{"compound": "VO2(B)", "space_group": "C2/m", "method": "PBE", "cell volume per atom [Å3/atom]": 11.5, "experimental value": "volume 11.42 Å³/atom (diffraction)"}
{"compound": "Pb2GaNbO6", "space_group": "P4/mmm", "system": "+1% biaxial strain in the (100) plane", "method": "PBE", "direction-averaged hole mass mh (harmonic mean) [m_0]": 0.490}